Simulation summary

According to r2SCAN, SnWTe₃Se (C2/m) has a N(E) within ~0.4 eV of E_F of 0.467 states/eV per atom.
At the PBEsol level, a neutral vacancy on the chlorine sublattice (4-fold site) in BiBa₂SbO₄Cl₂ (Amm2) (30-atom host supercell) shows a total spin moment m_s of the cell of 1 μ_B and a highest spin moment of any atom of 0.047 μ_B.
According to LDA, a nitrogen dopant on a carbon site in 2H-carborundum (P6₃mc) (1/18 substitution) (remark: doubtful: it includes the strain energy of another functional's geometry) has a substitutional energy of -0.56 eV.
At the PBE level, the GeCo(110) surface (Pm3̄m) (8.3 Å thick film) shows a N(E) within ~0.2 eV of E_F of 0.760 states/eV per atom, a spin polarisation near the Fermi level of -0.13 % and a highest spin moment of any atom of 0.719 μ_B.
According to r2SCAN, the elemental tin(311) surface (Fm3̄m) (8.6 Å thick film) (remark: doubtful: the cells may differ in a second way, such as a distortion that only some of them made, so their differences needn't come from the stated change) has a surface formation energy of 0.28 J m-2. In the lab, Sn (I41/amd) shows a mean surface energy of 0.68 J/m² (solid at melting point).
According to r2SCAN+D4, Zn₂MgO₃ (P6₃mc) has a calculated largest E_g near the Fermi energy of 1.899 eV and a calculated E_gap (HOMO-LUMO) of 1.899 eV. Experiment gives Zn2MgO3 (alloy, P63mc) a band gap of 3.99 eV (film, optical transmission).
At the LDA level, an ultrathin sheet of ScGe₂SbS₅ (P3m1) (layer number N = 1) (remark: doubtful) shows an electron affinity χ of 4.61 eV.
At the PBE level, neutral sulfur on the tellurium site (next to 3 Sb) in a sheet of SnSb₂S₂Te₂ (28-atom simulation cell, biaxially strained in-plane by -0.5%) (remark: doubtful) shows an electron affinity χ of 4.18 eV.